Calculated properties

r2SCAN+rVV10 predicts that chalcopyrite copper thiogallate [I$\bar{4}$2d, no. 122] has a cohesive energy of 4.04 eV per atom.

In experiments on CuAlS2 (I-42d), the bulk modulus is 94 GPa (chalcopyrite). r2SCAN gives chalcopyrite CuAlS2 [I-42d] a bulk modulus of 88 GPa.

In experiments on CdF2 (Fm-3m), the zone-centre TO phonon is 202 cm⁻¹ (fluorite, single crystal, 295 K). PBE predicts that fluorite cadmium difluoride [Fm$\bar{3}$m, no. 225] has a TO phonon at Γ of 193 cm⁻¹.

r2SCAN+D4 predicts that SmAlO3 [Pnma] (remark: 4f levels left out) has a calculated band gap of 5.15 eV.

PBE0 gives Sr2Co2O5 [Ima2] an elastic constant C33 of 195 GPa, an elastic constant C44 of 53.2 GPa and an elastic constant C66 of 62.5 GPa.

Measurements on Ta4AlC3 (P63/mmc) find a volume of 12.64 Å³/atom (293 K, diffraction). rev-vdW-DF2 predicts that Ta4AlC3 [P63/mmc] has a volume of 12.7 Å³/atom.

revTPSS gives PtSe2 [P-3m1] (remark: without LO-TO splitting) a highest zone-center phonon of 223 cm-1.

Measurements on GaN (F-43m) find a highest zone-centre phonon of 552 cm⁻¹. PBEsol predicts that zinc-blende gallium mononitride (remark: without LO-TO splitting) has a highest zone-center phonon of 537 cm-1.

Experiment gives BiMn2O5 (Pbam) a volume of 11.59 Å³/atom (diffraction). r2SCANh gives orthorhombic BiMn$_{2}$O$_{5}$ [Pbam, no. 55] a volume of 11.5 Å³/atom.

optB88-vdW predicts that orthorhombic BaAg$_{2}$SnS$_{4}$ [I222, no. 23] has a formation energy of -0.85 eV/atom.

Experiment gives Ni31Si12 (P321) a formation enthalpy of -1850 kJ/mol. r2SCAN+D4 gives trigonal Ni$_{31}$Si$_{12}$ [P321, no. 150] a formation energy of -0.49 eV/atom.

Measurements on CdIn2S4 (Fd-3m) find a smallest direct gap of 2.62 eV (spinel, 300 K, allowed transition, optical). G0W0 from HSE06 predicts that CdIn2S4 [Fd-3m] (on the r2SCAN structure) has a calculated least direct gap of 2.75 eV.

Experiment gives FePt3 (Pm-3m) a volume of 14.42 Å³/atom (diffraction). BLYP gives L12 FePt$_{3}$ a volume of 15.8 Å³/atom.

PBE+D3 predicts that monoclinic KCu$_{4}$AsS$_{4}$ [P2$_{1}$, no. 4] has a formation energy of -0.37 eV/atom.

In the lab, KNb3O8 (Cmcm) shows a = 3.799, b = 21.16, c = 8.903 Å (diffraction, on the paper's own axes). rev-vdW-DF2 predicts that orthorhombic potassium triniobate (KNb$_{3}$O$_{8}$) [Cmcm, no. 63] has a lattice constant a of 3.809 Å, a lattice constant b of 21.303 Å and a lattice constant c of 8.966 Å.

In experiments on AgBr (Fm-3m), the C44 is 7.25 GPa (single crystal). BLYP gives rock-salt silver monobromide an elastic constant C33 of 37.9 GPa, an elastic constant C44 of 8.9 GPa and an elastic constant C66 of 8.9 GPa.

Experiment gives NaClO3 (P213) a shear modulus of 13.8 GPa (cubic, 298 K, Hill average of single-crystal constants, ultrasonic pulse), a Poisson's ratio of 0.277 (cubic, 298 K, Hill average of single-crystal constants, resonance), a C11 of 49.9 GPa (single crystal, 293 K, ultrasonic) and a C12 of 14.1 GPa (single crystal, 293 K, ultrasonic). HSE06 predicts that cubic sodium chlorate has an isotropic shear modulus of 14.0 GPa, an isotropic Young's modulus of 35.4 GPa, an isotropic Poisson's ratio of 0.266, an elastic constant C11 of 47.7 GPa, an elastic constant C12 of 14.0 GPa and an elastic constant C13 of 14.0 GPa.

In experiments on CuSe (P63/mmc), a = 3.939, c = 17.25 Å (powder, X-ray diffraction). vdW-DF-cx predicts that hexagonal cupric selenide has a lattice constant a of 3.985 Å and a lattice constant c of 17.244 Å.

HSEsol predicts that monoclinic K$_{3}$Cr$_{2}$P$_{3}$S$_{12}$ [P2$_{1}$/c, no. 14] (remark: it relaxed far from the starting structure) has a calculated band gap of 3.12 eV.

SCAN gives spinel tritin tetranitride [Fd$\bar{3}$m, no. 227] a volume of 13.2 Å³/atom.

In the lab, GeP (C2/m) shows a band gap of 0.9 eV. HSE06 gives monoclinic germanium monophosphide (remark: it relaxed far from the starting structure) a calculated band gap of 1.88 eV.

revPBE+D3 predicts that monoclinic titanium trisulphide (TiS$_{3}$) [P2$_{1}$/m, no. 11] has a formation energy of -1.08 eV/atom.

r2SCAN+D3 gives hexagonal Fe$_{2}$BP$_{3}$O$_{12}$ [P6$_{3}$/m, no. 176] (remark: D3 may have made this false; in its own antiferromagnetic order) a magnetic moment of 0.00 μB/atom.

r2SCAN+rVV10 predicts that cubic perovskite europium titanium oxide has a formation energy of -3.53 eV/atom.